DFT results

We ran HSEsol on Ti5W3 (Cmmm, orthorhombic) and found that its theoretical band gap is 0.00 eV.
We ran HSEsol on Ba2SeTe (R-3m, rhombohedral) (at the lattice parameters of Pb2SeTe) and found that its theoretical band gap is 1.61 eV.
When Hf4ZnN2S (P-6m2) is calculated with HISS, the theoretical band gap is 0.00 eV.
We ran r²SCAN on LuAlCO (R-3m, rhombohedral) and found that its theoretical band gap is 0.79 eV.
We ran LC-ωPBE on Y2GeO5 (Cmc21) and found that its theoretical band gap is 9.27 eV.
We ran DSH on LaFBr2 (P63/mmc) (+1.5% uniaxial strain along [11-20]) (remark: doubtful: the result may owe much to the strain of another method's geometry) and found that its theoretical band gap is 6.47 eV.
We ran r²SCAN on Zr4LiCu (Cmmm) and found that its theoretical band gap is 0.00 eV.
We ran HISS on Sc3RuPt2 (C2/m, monoclinic) and found that its theoretical band gap is 0.00 eV.
We ran PBEsol on GaBP2 (P3m1, trigonal) (uniaxially strained by +1% along [1-100]) and found that its theoretical band gap is 0.19 eV.
When MgO2 (Pa-3) is measured, the optical gap is 4.41 eV (nanostructure, UV-Vis absorption). We ran LDA (VWN) on cubic MgO2 ((001) plane strained biaxially by -1.5%) and found that its theoretical band gap is 4.09 eV.
We ran PBEsol0 on Sc2ZnO4 (R3m, rhombohedral) and found that its theoretical band gap is 5.17 eV.
Measurements on unstrained GaAs (zincblende, F-43m) find a band gap of 1.42 eV (298 K). We ran LDA on zinc-blende GaAs (F-43m) (+3.6% uniaxial strain along [111]) (remark: doubtful: the gap is so narrow that the bands may be crossed or inverted) and found that its theoretical band gap is 0.13 eV.